* Hf2C [Pnma]: PBEsol density 12.77 g/cm^3, mean nearest-neighbour distance 2.258 Å, lattice constant a 10.62 Å, cell length b 3.288 Å, lattice parameter c 5.497 Å, average distance from the Hf site to its 3 nearest neighbors 2.265 Å
* Co5Cu3 [R-3m]: SevenNet-0 (machine-learned potential) Voigt–Reuss–Hill shear modulus 50.78 GPa, E_Hill 137.5 GPa, second-order elastic constant C11 236.2 GPa, second-order elastic constant C12 122.3 GPa, second-order elastic constant C13 110.4 GPa, second-order elastic constant C33 257.3 GPa
* CrFrSe2 [R-3m]: DD-r2SCANH maximum site-projected spin moment 3.233 μB
* CoHfNiSi2 [Cccm], +2.4% (001) biaxial strain: r²SCAN longest Ni bond length in the first coordination shell 2.275 Å, εzz (z normal to the (001) plane) -1.412 %
* Cu2HgSnS4 [I-42m], at 8 GPa: HSE06 optical absorption threshold at 10 per micron 2.095 eV, reflectivity R(λ = 589 nm) 27.52 %, refractive index n (λ = 589 nm) 3.127, 589 nm extinction coefficient 0.473, refractive index n (λ = 193 nm) 2.489, 193 nm extinction coefficient 1.747
* Ba2SnGeO6 [P4/mmm]: PBEsol lattice constant a 4.038 Å, lattice parameter c 8.009 Å, density 7.147 g/cm^3, mean nearest-neighbour distance 2.131 Å
* ZrPd5In [P4/mmm]: MACE-MPA-0 (machine-learned potential) bulk elastic modulus 117 GPa
* FeGe2Ti2 [P4/mbm]: r²SCAN N(E) within ~0.2 eV of EF 0.475 states/eV per atom, spin polarisation in the vicinity of the Fermi level -2.19 %, maximum site-projected spin moment 2.619 μB
* FeMn3Ni4 [P4/mmm]: PBEsol bulk elastic modulus 174 GPa
* NaScTe2 [R-3m]: HSE06 theoretical band gap 1.5 eV; vs measured: band gap = 1.2 eV (powder, optical absorption)
* Al6Co5Ru [Cmmm]: PBEsol (remark: without LO-TO splitting) highest-frequency Γ mode without LO–TO splitting 424 cm^-1
* Bi2LaNi [P4/nmm]: r²SCAN enthalpy of formation -0.6 eV per atom
* Hf3PtS2Se6 [P2/m]: r2SCAN+D3(BJ) volume 24 Å^3/atom
* Br2Cl2Rb2Zn [I4/mmm]: optPBE-vdW enthalpy of formation -1.8 eV per atom
* rhenium [P63/mmc]: PBEsol density 21.25 g/cm^3, mean nearest-neighbour distance 2.728 Å, lattice constant a 2.752 Å, lattice parameter c 8.871 Å, average distance from the Re site to its 12 nearest neighbors 2.740 Å; vs measured: Re (hcp, P63/mmc): density = 21.02 g/cm³ (293 K)
* H6MoZn [R-3m]: PBEsol+DMFT theoretical band gap 0.0 eV